α-oxygen / rVV10 (remark: doubtful) / cell volume per atom: 17 Å^3/atom
Ca2Mg2Au4AlGa (C222) / MS1 / cell volume per atom: 21 Å^3/atom
ordered Sn0.4Si0.6 (Cm) / AM05 / cell volume per atom: 25 Å^3/atom
Pb2HfO4 (P42/mbc) / MACE-MPA-0 (machine-learned potential) / cell volume per atom: 19 Å^3/atom
K4H2ClBr (P2/m), pressure: 2 GPa / SevenNet-0 (machine-learned potential) / cell volume per atom: 26 Å^3/atom
ZnSnF6 (zinc hexafluorostannate) (P312) / r²SCAN+D3(BJ) / cell volume per atom: 13 Å^3/atom; vs lab value: ZnSnF6 (R-3): volume 13.55 Å³/atom (diffraction)
ZnS (zinc monosulfide) (P3m1) / CHGNet 0.3.0+D3(BJ) (machine-learned potential) / cell volume per atom: 20 Å^3/atom; vs lab value: ZnS (8-layer polytype, P63mc): volume 19.71 Å³/atom (diffraction)
LN-type zinc metatitanate, (0001)-plane biaxial strain: +3% / MACE-MPA-0 (machine-learned potential) / cell volume per atom: 11 Å^3/atom
ZrZnIn2 (P4/mmm), at 1.5 GPa / HSE06 / cell volume per atom: 20 Å^3/atom
C15 TaV2 / SCAN+rVV10 / cell volume per atom: 15 Å^3/atom; vs lab value: volume 15.29 Å³/atom (diffraction)
TaMnFeSn (F-43m) / LDA / cell volume per atom: 14 Å^3/atom
PbGe8Si3 (P3m1) / BEEF-vdW / cell volume per atom: 25 Å^3/atom
Zr2PdSi2 (Immm) / AM05 / cell volume per atom: 17 Å^3/atom
Sc3MoRu2 (P4/mmm) / PET-OMAD-S (machine-learned potential) / cell volume per atom: 17 Å^3/atom
CuPS4 (P-1) / HSE06+D3(BJ) / cell volume per atom: 23 Å^3/atom
ZrNi2B2 (I4/mmm) / PBEsol / cell volume per atom: 10 Å^3/atom